Computed values

Compound	Space group	System	Theory	Remark	Result	observed
InAlN2	R3m	-1.6% biaxial strain in the (10-10) plane	PBEsol+D3	-	computed Eg 0.98 eV	Al0.5In0.5N (alloy, wurtzite, P63mc): optical gap 2.56 eV (film, sputtered on sapphire, degenerate n-type 10^20-10^21 cm-3, Burstein-Moss shifted)
Zr₂TiN₃	#194	-	PET-OMAD-S (machine-learned potential)	-	E_form -1.73 eV atom⁻¹	-
LuKPo₂	#194	-	PBEsol	-	volume 35.9 Å^3/atom	-
WTa₅N₆	#174	-	r2SCAN	-	phonon-induced electrical resistivity parallel to the basal plane at 300 K 43.94 micro-ohm cm; c-axis resistivity due to electron-phonon scattering at 300 K 50.90 micro-ohm cm; electron-phonon coupling constant λ 0.474; electron mean free path λ (300 K) 4.999 nm	-
YSc₂	#191	-	OFR2	-	computed Eg 0.00 eV	-
Cr₂TiCN₂	#156	-	AM05	-	mean density of states in a window of roughly ±0.2 eV centred on EF 0.560 states/eV per atom; max. atomic spin moment ms 0.000 μB	-
ZnHgMg₂Se₄	#156	-	PBEsol	-	volume 25.8 Å^3/atom	-
AlZnNiZr	#164	-	BEEF-vdW	-	mean density of states in a window of roughly ±0.2 eV centred on EF 0.504 states/eV per atom	-
AuTiZr₂N	#123	on the lattice of Zr2VAuN	r2SCAN	-	net magnetic moment μ 0.23 μB per atom	-
ZnMgPd₄Ca₄	#12	-	PET-OMat-S (machine-learned potential)	without LO-TO splitting	highest phonon wavenumber at q = 0 (without LO–TO splitting) 285 cm^-1	-
Cu2Al3	P-3m1	+1% uniaxial strain along [11-20]	PBEsol	-	minimum optical phonon frequency ω_min at the Γ point (imaginary modes negative) 119.9 cm^-1	-
SrCsP	#129	-	r2SCAN	-	calculated density 3.552 g/cm^3; mean NN distance 3.228 Å; unit cell dimension a 5.379 Å; c lattice constant 8.127 Å; mean Sr-site bond distance (CN = 4) 3.062 Å	-
PdYP	#194	-	PBEsol	-	minimum optical phonon frequency ω_min at the Γ point (imaginary modes negative) 53.67 cm^-1	-
Al₃In₄As₂Sb₅	#160	+1% uniaxial strain along [0001]	MACE-MPA-0 (machine-learned potential)	without LO-TO splitting	highest phonon wavenumber at q = 0 (without LO–TO splitting) 305 cm^-1	-
InNa₃I₂Cl₄	#2	+3% biaxial strain in the (001) plane	PET-OMAD-S+D3(BJ) (machine-learned potential)	-	volume 28.4 Å^3/atom	-
Na₂K₂SeTe	#99	-	PET-MAD-S 1.6 (machine-learned potential)	-	minimum optical phonon frequency ω_min at the Γ point (imaginary modes negative) 71.64 cm^-1	-
Al3InP4	Cm	-	PET-OMAD-S (machine-learned potential)	-	Voigt–Reuss–Hill shear modulus 37.15 GPa; E_Hill 96.13 GPa; highest zone-center phonon frequency of the computed cell 427.5 cm^-1; alloy formation enthalpy from the P63mc parent compounds InP and AlP 13.35 meV per atom; Poisson's ratio from the Hill-averaged bulk and shear moduli 0.294; Vickers hardness HV from an empirical formula 5.609 GPa	-
ZnTi₂N	#166	-	vdW-DF-C09	-	volume 12.7 Å^3/atom	-
CsCaH2F	P4/mmm	-	SOGGA	-	minimum optical phonon frequency ω_min at the Γ point (imaginary modes negative) 92.50 cm^-1; mean electronic dielectric constant ε∞ 3.246; static refractive index n(0) averaged over directions 1.802; optical anisotropy Δn (ne − no) -0.006	-
Ga₃In₃P₄Sb₂	#156	on the lattice of In3Ga3As4Sb2	PET-MAD-S 1.6 (machine-learned potential)	-	minimum optical phonon frequency ω_min at the Γ point (imaginary modes negative) 30.22 cm^-1	-
Mg₂Ba₃As₄	#12	-	r2SCAN	-	volume 29.8 Å^3/atom	-
Ca2NiPtGa	Imm2	at 1.5 GPa	r2SCAN+rVV10	-	mean density of states in a window of roughly ±0.2 eV centred on EF 0.465 states/eV per atom	-
SnCd₂SiP₄	#82	+1.2% biaxial strain in the (110) plane	PBEsol	doubtful	mean electronic dielectric constant ε∞ 12.06; static refractive index n(0) averaged over directions 3.473	-
V2N	Pnnm	-	BLYP	-	mean density of states in a window of roughly ±0.2 eV centred on EF 0.642 states/eV per atom	-
TaPd2	Immm	-0.75% biaxial strain in the (100) plane	SCAN+rVV10	-	volume 15.1 Å^3/atom	unstrained TaPd2 (Immm): volume 15.36 Å³/atom (diffraction)
Au₃Ag₃Pt₂	#69	-	LDA	-	computed Eg 0.00 eV	-
BiSbO₄	#88	-	HSE06	-	calculated density 8.053 g/cm^3; mean NN distance 1.977 Å; unit cell dimension a 5.324 Å; c lattice constant 11.48 Å; mean Sb-site bond distance (CN = 4) 1.891 Å	-
ClF	#14	at 1.5 GPa	rVV10	without LO-TO splitting	highest phonon wavenumber at q = 0 (without LO–TO splitting) 608 cm^-1	-
SrIBr	#62	-	HSE06	-	computed Eg 4.62 eV	optical gap 5.7 eV (78 K)
GaPSSe3	P1	-	HISS	-	computed Eg 2.98 eV	-
GeSSe	#65	-	HSE06+D3(BJ)	-	highest zone-center phonon frequency of the computed cell 444.5 cm^-1	-
In₄ZnMgO₈	#216	-	r2SCAN	-	CBM effective mass 0.24 m_e	-